[DFT (r2SCAN)] GaSe8Ti3V (space group R3m): average Ga Bader charge = 1.08 e, average Ti Bader charge = 1.67 e, average V Bader charge = 1.30 e, average Se Bader charge = -0.92 e
[DFT (r2SCAN)] FePd3 (space group I4/mmm): volume scaling exponent of the magnetic moment = 0.11, bulk modulus under hydrostatic loading = 185 GPa; vs experiment: FePd3 (atomically ordered cubic (Cu3Au type), Pm-3m): bulk modulus = 183 GPa (high-pressure powder neutron diffraction)